Computed values

tetragonal InTe (space group I4/mcm) by r2SCAN+rVV10 → bulk modulus K 25 GPa [observed: bulk modulus 28.7 GPa (high-pressure diffraction)]
BiGaO3 (space group Cm) by DFT (r2SCAN) → average volume per atom 13 A^3/atom
SrGe₂O₅ (space group P1̄), wavelength: 193, thickness: 2000, diameter: 80, bias: 5, gap: HSE06, bands: semilocal by HSE06, with r2SCAN's spin-orbit correction → theoretical absorber energy bandgap (Eg) in the photodiode 4.34 eV
ordered Hg₀.₅Zn₀.₅Te (space group I4̄2d), temperature: 300 by Boltzmann equation in PET-MAD, on a structure that the potential relaxed and DFT didn't → κC/(κP + κC) at 300 K (phonon BTE, ML potential) 5.00 %, fraction of the scattering of heat-carrying phonons arising from four-phonon (4ph) processes at 300 K in a Boltzmann transport calculation with a machine learning interatomic potential (MLIP) 26.0 %, phonon mean free path at 50% cumulative lattice thermal conductivity at 300 K (BTE, machine-learning potential) 102.3 nm, a-axis lattice thermal conductivity at 300 K (BTE, machine-learned potential) 1.71 W m⁻¹ K⁻¹, lattice contribution to the thermal conductivity along b at 300 K (Boltzmann transport, ML interatomic potential) 1.71 W m⁻¹ K⁻¹, lattice contribution to the c-axis thermal conductivity at 300 K from Boltzmann transport theory with a machine learning potential (MLP) 1.64 W m⁻¹ K⁻¹
Ti₃GaC₂ MAX phase by DFT (r2SCAN) → rigidity modulus 137 GPa, elastic modulus 324 GPa
Cs₂CuSbSe₄ (space group Fddd) by hybrid DFT (HSE06) → theoretical Eg (direct) 1.60 eV, theoretical band-gap energy (incl. SOC) 1.58 eV
CaNd₂B₁₅H₂ (space group I4/mmm) by DFT (r2SCAN) → spectral width of the transparent region above the lowest plasmon frequency 0.54 eV, spectral bandwidth of optical hyperbolicity 0.35 eV, C*ab 22, L* value 42, a* -5, CIELAB yellow-blue coordinate b* -22
BaTaO₃ (space group Pm3̄m), compare: mixture by BEEF-vdW → BEEF-vdW formation energy -2.896 eV/atom, Bayesian error estimate for the energy of formation (BEEF-vdW) 0.313 eV/atom, ensemble spread of the energy of decomposition into competing phases 48 meV/atom, ensemble probability of stability against decomposition into its competing phases 11 %